First-principles data

Zn₃Si₅C₂N₆ (I4̄3m, #217); r²SCAN; net magnetic moment 0.00 μB per atom
CsAg5Te3 (P42/mnm); HSE; volume 28.6 Å³ per atom [measured: volume 27.51 Å³/atom (diffraction)]